We ran r2SCAN meta-GGA on intermetallic Pd₃In [#221] (+2.4% biaxial strain in the (110) plane) and found that its cell volume per atom is 16.5 Å³ per atom.

We ran GGA-PBEsol on D022 TaPd₃ (+1.6% uniaxial strain along [100]) and found that its cell volume per atom is 15.0 Å³ per atom. Experimentally, unstrained TaPd3 (I4/mmm) has a volume of 15.01 Å³/atom (diffraction).

When AgAuBi8 [C222] is calculated with GGA-PBEsol, the formation energy per atom is 0.04 eV per atom.

When dimanganese nitride (Mn₂N) [#194] is calculated with revTPSS, the cell volume per atom is 8.6 Å³ per atom.

When intermetallic CrCo₃ [#221] is calculated with PET-OMat-S (machine-learned potential), the formation energy per atom is 0.04 eV per atom.

When BaLa₂PbO₆ (barium lanthanum lead oxide) [#148] is calculated with mBJ, the harmonic mean of the directional hole effective masses is 1.162 m_e.

We ran GGA-PBEsol on wurtzite lithium bromide (at 3 GPa) and found that its change in cell volume is -10.66 %.

When Al₄PAs₃ [#38] is calculated with r2SCAN+D4, the formation energy per atom is -0.64 eV per atom.

When α-nickel(II) molybdate (+1.6% biaxial strain in the (100) plane) is calculated with B3PW91, the calculated electronic band gap is 4.34 eV. Experimentally, unstrained NiMoO4 (C2/m) has a band gap of 2.2 eV.

We ran PET-OMAD-S (machine-learned potential) on In₅PSb₄ [#65] (remark: without LO-TO splitting) and found that its highest optical phonon frequency at Γ is 187 cm-1.

When intermetallic Co₈Sn [#139] (spins ferromagnetic) is calculated with WC, the DOS near E_F (about ±0.4 eV) is 1.067 states/eV per atom, the spin polarization ratio near the Fermi energy is -47.40 % and the largest on-site spin moment is 1.463 μB.

When Y₅NiTe₄ (yttrium nickel telluride) [#87] is calculated with MACE-MPA-0 (machine-learned potential), the C44 is 21.53 GPa, the Poisson's ratio (Voigt–Reuss–Hill average) is 0.273, the speed of sound (longitudinal, polycrystalline) is 4.002 km s⁻¹, the shear sound speed (polycrystalline) is 2.238 km s⁻¹ and the elastic Debye temperature θ_D is 243.1 K.

When InSc₃N₄ (indium scandium nitride) [#44] is calculated with r2SCAN meta-GGA, the cell volume per atom is 13.8 Å³ per atom.

We ran r2SCAN+D4+SOC on laitakarite (Bi₄Se₃) and found that its calculated electronic band gap is 0.00 eV.

When intermetallic FeCdGa₅ [#40] is calculated with optPBE-vdW, the calculated electronic band gap is 0.00 eV.

When InGa₄P₃Bi₂ [#160] is calculated with MACE-MPA-0 (machine-learned potential) (remark: without LO-TO splitting), the highest optical phonon frequency at Γ is 349 cm-1.

When Zr3TiC2Sn2 [P3m1] (+3.6% uniaxial strain along [11-20]) is calculated with mTASK, the DOS near E_F (about ±0.2 eV) is 0.372 states/eV per atom.

We ran GGA-PBEsol on SrCuInS₃ (strontium copper indium sulfide) [#63] and found that its formation energy per atom is -1.01 eV per atom.

When RbLi3Al4H4 [Pm] (on the lattice of RbLi3Ga4H4) is calculated with GGA-PBEsol, the mean nearest-neighbour (NN) spacing is 1.888 Å and the Al-site bond distance averaged over the first neighbor shell is 1.713 Å.

When HfCu4Zn [F-43m] (-1% uniaxial strain along [110]) is calculated with GGA-PBEsol, the cell volume per atom is 13.2 Å³ per atom.

When Cd₂Mg₆S₅Te₃ [#156] is calculated with HSE06 hybrid DFT, the unit-cell parameter a is 4.238 Å, the lattice constant c is 27.82 Å, the density is 3.507 g cm⁻³, the mean nearest-neighbour (NN) spacing is 2.549 Å, the minimum first-shell distance around Mg is 2.434 Å and the distance from magnesium to the furthest atom in its first coordination sphere is 2.796 Å.

When Sn₃Si₂ (tin silicide) [#166] (+2% biaxial strain in the (0001) plane) is calculated with r2SCAN meta-GGA, the DOS near E_F (about ±0.2 eV) is 0.029 states/eV per atom, the strain-induced change in total energy is 8.973 meV atom⁻¹ and the half-trace of the in-plane stress tensor (compression negative) is 2.434 GPa.

When Ta8Cr [I4/mmm] is calculated with HSE12s, the DOS near E_F (about ±0.2 eV) is 1.027 states/eV per atom.

When CrCu2ZnN [P4/mmm] is calculated with r2SCAN meta-GGA, the total magnetic moment per atom is 0.60 μB per atom.